Computed values

- HgBeTe₂ [Pna2₁]: r2SCAN+rVV10 volume 27.7 Å³/atom
- La<sub>2</sub>SiO<sub>4</sub> [P2<sub>1</sub>/c, monoclinic]: r²SCAN volume 17.1 Å³/atom
- SrMnGa<sub>2</sub>O<sub>6</sub> [C2/c, monoclinic]: r2SCAN+U volume 12.2 Å³/atom
- NdInVN<sub>3</sub> [Pca2<sub>1</sub>, orthorhombic]: r²SCAN volume 14.9 Å³/atom
- lithium tetrahydrogallate [Pnma, orthorhombic]: r²SCAN volume 13.9 Å³/atom
- SrCuSb<sub>2</sub>O<sub>5</sub> [P-3, trigonal]: r²SCAN volume 15.4 Å³/atom
- NH4Mo2F13 [C2]: r2SCAN+rVV10 volume 11.1 Å³/atom
- Ag2ZnCoS3 [C2]: r2SCAN+rVV10 volume 19.7 Å³/atom
- SrMnSi<sub>2</sub>O<sub>6</sub> [I4/m, tetragonal]: r2SCAN+U volume 13.9 Å³/atom
- SrTcO<sub>3</sub> [Cmc2<sub>1</sub>, orthorhombic]: r²SCAN volume 12.6 Å³/atom
- BaZrNbSe<sub>5</sub> [P-1, triclinic]: r²SCAN volume 29.1 Å³/atom
- Li<sub>3</sub>Nb<sub>3</sub>Mo<sub>4</sub>B<sub>20</sub> [Imm2, orthorhombic]: r²SCAN volume 8.6 Å³/atom
- Ba<sub>5</sub>Mn<sub>3</sub>Os<sub>2</sub>O<sub>15</sub> [R-3m, rhombohedral]: r2SCAN+U volume 13.7 Å³/atom
- AuSnF<sub>3</sub> [I4/mmm, tetragonal]: r2SCAN+rVV10 volume 14.9 Å³/atom
- LuMnSiO5 [C2/c]: r²SCAN volume 11.1 Å³/atom
- ScMn4Si2 [P42/mnm]: r²SCAN volume 14.6 Å³/atom
- Li4Rh2B [I4/mmm]: r²SCAN volume 16.3 Å³/atom
- RhTaMoO<sub>7</sub> [P2<sub>1</sub>/c, monoclinic]: r2SCAN+rVV10 volume 11.3 Å³/atom
- LaCuSiTe<sub>4</sub> [P-1, triclinic]: r2SCAN+rVV10 volume 30.4 Å³/atom
- Ra2TiO4 [P21/c]: HSE volume 19.0 Å³/atom
- Sr<sub>2</sub>SnWO<sub>6</sub> [P-3, trigonal]: r²SCAN volume 14.2 Å³/atom
- Si<sub>2</sub>O<sub>3</sub>NH [P3<sub>1</sub>, trigonal]: r2SCAN+rVV10 volume 11.1 Å³/atom
- SrZrSi [Pmmn]: r²SCAN volume 28.5 Å³/atom
- MgIrAs<sub>2</sub>Se<sub>6</sub> [P2<sub>1</sub>, monoclinic]: r2SCAN+rVV10 volume 21.5 Å³/atom
- Mg<sub>2</sub>HfGeO<sub>6</sub> [P-1, triclinic], spin polarization neglected: r²SCAN volume 11.7 Å³/atom
- CoPd<sub>5</sub>Si<sub>2</sub> [P-1, triclinic]: r²SCAN volume 14.2 Å³/atom
- LiCuO<sub>2</sub> [C2/m, monoclinic]: r2SCAN+U+rVV10 volume 9.1 Å³/atom
- SiSe [P-1]: r2SCAN+rVV10 volume 24.8 Å³/atom
- BiVSiO<sub>6</sub> [P-6c2, hexagonal]: r2SCAN+rVV10 volume 13.1 Å³/atom
- NbFeB [P-62m, hexagonal]: r²SCAN volume 11.1 Å³/atom [observed: volume 11.22 Å³/atom (diffraction)]
- lanthanum(III) fluoride [Pmmn, orthorhombic]: r²SCAN volume 12.7 Å³/atom [observed: LaF3 (P-3c1): volume 13.69 Å³/atom (diffraction)]
- Lu2CuO4 [I4/mmm]: HSE volume 11.8 Å³/atom